Computed values

Crystal; Space group; Case; experimental value; Functional; Remark; Result
cubic CuAlCr₄S₈; F4̄3m, No. 216; -0.75% biaxial strain in the (001) plane; -; CHGNet 0.3.0 (machine-learned potential); -; lowest optical phonon at the zone centre (negative if imaginary) 88.17 cm⁻¹
Sc2GaN3; P-3m1; -0.8% uniaxial strain along [11-20]; -; PET-MAD-S 1.6 (machine-learned potential); -; volume 11 Å³/atom
orthorhombic CoAg₂Cu; Pmm2, No. 25; -; -; PET-OMat-S (machine-learned potential); -; "shear modulus (Hill average) 31.51 GPa; Young's modulus (Hill average) 86.49 GPa; Poisson's ratio (Hill average) 0.372; longitudinal speed of sound in a polycrystal 4.037 km/s; transverse speed of sound in a polycrystal 1.821 km/s; elastic Debye temperature 249.1 K"
monoclinic BeCd₂ZnSe₄; Pm, No. 6; -0.75% biaxial strain in the (100) plane; -; DFT-PBE; -; "hole mass (harmonic mean over directions) 0.282 m_e; energy relative to the unstrained cell 0.915 meV/atom; mean in-plane stress, positive in tension -0.711 GPa"
trigonal La₂YLuO₆; P3m1, No. 156; -1% biaxial strain in the (0001) plane; -; DFT-PBE; -; "energy relative to the unstrained cell 2.204 meV/atom; mean in-plane stress, positive in tension -2.377 GPa"
cubic Ba₂ZrMnO₆; Fm3̄m, No. 225; -; -; DFT (r2SCAN); -; magnetic moment 0.0 μB/atom
orthorhombic MnFe₃; Cmmm, No. 65; -; -; MEAM (force field); -; volume 12 Å³/atom
tetragonal ordered InP₀.₅As₀.₅; P4̄m2, No. 115; -; -; GFN1-xTB (tight binding); -; "shear modulus (Hill average) 17.16 GPa; Young's modulus (Hill average) 47.00 GPa; elastic constant C11 85.98 GPa; elastic constant C12 42.18 GPa; elastic constant C13 51.71 GPa; elastic constant C33 78.24 GPa"
rhombohedral MgGeN₂; R3m, No. 160; -; MgGeN2 (Pna21): band gap 4.28 eV (film, optical transmittance); HSEsol; -; calculated band gap 1.2 eV
Ta3VO10; Amm2; -; -; AM05; -; calculated smallest direct gap 1.900 eV
BiSb₃S₆; -; atomically thin sheet; -; DFT (LDA); -; hole mass (harmonic mean over directions) 4.276 m_e
rhombohedral ordered Ge₀.₆₂₅Si₀.₃₇₅; R3m, No. 160; -; -; DFT (LDA); doubtful: the gap is so narrow that the bands may be inverted; electron effective mass 0.30 m_e
Ag2Cl3; R-3c; -; -; DFT-PBE; -; volume 24 Å³/atom
cubic SrTiO₃; Pm3̄m, No. 221; -0.5% uniaxial strain along [001]; -; rigid-ion Morse (force field); -; "energy relative to the unstrained cell 0.165 meV/atom; uniaxial stress, positive in tension -0.878 GPa"
LiAlI4; Pban; -; -; PET-OMat-S+D3(BJ) (machine-learned potential); -; volume 37 Å³/atom
B20 CoSi; P2₁3, No. 198; -; -; DFT-PBE; -; volume 11 Å³/atom
hexagonal Na₂Pt; P6₃/mmc, No. 194; +1.5% biaxial strain in the (10-10) plane; -; DFT (LDA); without LO-TO splitting; highest zone-center phonon 234 cm-1
orthorhombic ordered Hf₀.₅Zr₀.₅VO₄; C222, No. 21; -; -; DFT-PBEsol; -; "density 5.649 g/cm³; mean distance to the nearest neighbour 1.944 Å; lattice constant a 5.422 Å; lattice constant b 9.990 Å; lattice constant c 5.422 Å; mean distance from the V site to its 6 nearest neighbours 1.937 Å"
monoclinic W₃Ta₅; P2/m, No. 10; -; -; RPBE; -; density of states within about 0.2 eV of the Fermi level 0.779 states/eV per atom
orthorhombic ordered Ta₀.₅Nb₀.₅O₂; Cmmm, No. 65; at 12 GPa; -; DFT (LDA); -; density of states within about 0.2 eV of the Fermi level 0.449 states/eV per atom
rhombohedral LaIr₃; R3̄m, No. 166; at 16 GPa; -; DFT (LDA); -; density of states within about 0.4 eV of the Fermi level 0.856 states/eV per atom
monoclinic Cd₅HgTe₆; C2/m, No. 12; -; -; PET-MAD-S 1.6 (machine-learned potential); without LO-TO splitting; highest zone-center phonon 180 cm-1
hexagonal TaSSe; P6₃mc, No. 186; -; -; DFT-PBE; doubtful; density of states within about 0.4 eV of the Fermi level 0.634 states/eV per atom
1T-TiSe₂; -; +1% biaxial strain in the (0001) plane; "unstrained TiSe2 (CdI2 type, P-3m1): a = 3.53, c = 6 Å; unstrained TiSe2 (hexagonal, P-3m1): density 5.26 g/cm³"; PBE+D3(BJ); -; "lattice constant a 3.517 Å; lattice constant c 5.828 Å; density 5.475 g/cm³; mean distance to the nearest neighbour 2.548 Å; shortest distance from Se to its first shell of neighbours 2.548 Å; longest distance from Se to its first shell of neighbours 2.548 Å"
β-Hg₂MoO₄; P2₁/c, No. 14; -; -; r2SCAN+D3(BJ); -; calculated band gap 2.1 eV
LiPbI3; Pm-3m; -; -; DFT-PBEsol; -; volume 48 Å³/atom
orthorhombic FeV₂O₅; Cmcm, No. 63; -; -; DFT (r2SCAN); -; largest spin moment on one atom 3.720 μB
HfTiS4; P-3m1; -; -; hybrid DFT (HSE06); -; calculated band gap 0.8 eV
HfWTi2O8; Cmmm; -3% uniaxial strain along [100]; -; HSEsol; -; calculated band gap 0.0 eV
tetragonal ordered Hf₀.₅Zr₀.₅GeO₄; I4̄m2, No. 119; -; -; DFT-PBE; -; calculated band gap 4.0 eV
monoclinic ordered In₀.₅Al₀.₅GaO₃; Cm, No. 8; +1.2% uniaxial strain along [100]; -; DFT (r2SCAN); -; calculated band gap 2.7 eV
rhombohedral Nb₃Mo₃Co₇; R3m, No. 160; -1% uniaxial strain along [0001]; -; DFT-PBEsol; -; density of states within about 0.4 eV of the Fermi level 1.149 states/eV per atom